First-principles data

According to DFT-HSE06, Al2SnO5 (Cmcm) has a calculated band gap of 5.10 eV.
According to DFT-HSE06, B₆O₁₂SeZn₄ (I4̄3m, No. 217) has a calculated band gap of 6.20 eV. When B6O12SeZn4 (I-43m) is measured, the band gap is 4.42 eV (optical).
At the DFT-HSE06 level, BLaO₅Si (P2₁/c, No. 14) shows a calculated band gap of 7.00 eV.
According to DFT-HSE06, NaSr4GeSe4 (P-4) has a calculated band gap of 1.20 eV.
According to DFT-HSE06, ordered Mg₀.₅Zn₀.₅O (Imma, No. 74) has a calculated band gap of 3.66 eV. Experimentally, Mg0.5Zn0.5O (alloy) has a band gap of 4.5 eV (film, metastable solid solution).
At the DFT-HSE06 level, ScSe₂ (C2/m, No. 12) shows a calculated band gap of 0.91 eV.
At the DFT-HSE06 level, Bi₃FeO₁₂Sr₂ (P1̄, No. 2) shows a calculated band gap of 1.70 eV.
According to DFT-HSE06, AsBiI₃Y (P3, No. 143) has a calculated band gap of 1.36 eV.
At the DD-RSH-CAM with spin-orbit coupling level, Sc₂Se₂Te (Immm, No. 71) shows a calculated band gap of 1.35 eV.
According to DFT-r2SCAN, Ga₄PtRu₂ (Amm2, No. 38) has a calculated band gap of 0.00 eV.
According to r2SCAN+rVV10, Lu2Ta2W3Re2 (I4/mmm) has a calculated band gap of 0.00 eV.
According to DFT-HSE06, NaNbTe₂ (P6₃/mmc, No. 194) has a calculated band gap of 0.87 eV.
According to DFT-HSE06, Ga₁₀Ge₉N₂₆Zn₆ (P3, No. 143) has a calculated band gap of 2.98 eV.
At the DFT-r2SCAN level, SrPd3Be2 (P6/mmm) shows a calculated band gap of 0.00 eV.
At the DFT-r2SCAN level, O₆TeTm₂ (P321, No. 150) (remark: 4f levels left out) shows a calculated band gap of 4.06 eV.
According to G0W0 with spin-orbit coupling, Ac₂O₇Sn₂ (Fd3̄m, No. 227) has a calculated band gap of 4.27 eV.